DFT results

Compound; Symmetry; lab value; Functional; Remark; Result
cristobalite-type BPO4; I-4; bulk modulus 56 GPa (powder, high-pressure X-ray diffraction); r2SCAN; -; bulk modulus B 64 GPa
TcMo₃C₂; P2₁; -; r2SCAN; -; "crystal density 9.29 g/cm³; energy relative to competing phases 43 meV per atom; atomisation energy per atom 6.47 eV per atom; total density of states (TDOS) at EF 0.64 per eV per atom"
Cu₃Na₂O₄; Pnma; -; r2SCANh; -; enthalpy of formation -1.05 eV per atom
NdMnAsTe; Pmmn; -; r2SCAN+rVV10; -; "crystal density 6.32 g/cm³; energy relative to competing phases -1 meV per atom"
Mg₂AsBr (112) surface; I-42d; -; r2SCAN; -; surface energy per unit area 0.45 J/m2
AgAcS₂; R-3m; -; r2SCAN+rVV10; -; magnetic moment 0.00 μ_B/atom
IrRe₄C; Pmm2; -; r2SCAN; -; bulk modulus B 405 GPa
Mn₃Re₄Er₂B₆; R-3m; -; r2SCAN; -; enthalpy of formation -0.45 eV per atom
Pt₄Ni₃; R3; -; r2SCAN; -; cell volume per atom 13.6 Å³/atom
CoLa₂SrO₆; P2₁/c; -; r2SCAN+U; -; cell volume per atom 13.8 Å³/atom
Co₃La₄GeC₃; Pm-3n; -; r2SCAN; -; cell volume per atom 19.2 Å³/atom
Sn₄Fe₃V₃; P4/mmm; -; r2SCAN; -; "crystal density 7.32 g/cm³; energy relative to competing phases 267 meV per atom; atomisation energy per atom 3.94 eV per atom; total density of states (TDOS) at EF 0.76 per eV per atom"
Co2GaTaS6; R-3m; -; r2SCAN+rVV10; the magnetic order is undecided; "highest magnetic moment on any atom 2.08 μ_B; volume magnetization μ0M 0.05 T; absolute spin polarisation at the Fermi level 48 %; FM stabilisation energy against the most favourable competing order 0.0 meV per magnetic atom"
Ti2Al4C5; R-3m; -; r2SCAN; -; calculated bandgap energy 0.00 eV
CoSc2VN4; P-1; -; r2SCAN; -; cell volume per atom 11.0 Å³/atom
CaSc2Si2; Pmmn; -; r2SCAN; -; "highest magnetic moment on any atom 0.16 μ_B; volume magnetization μ0M 0.00 T; absolute spin polarisation at the Fermi level 0.00 %; FM stabilisation energy against the most favourable competing order -30 meV per magnetic atom"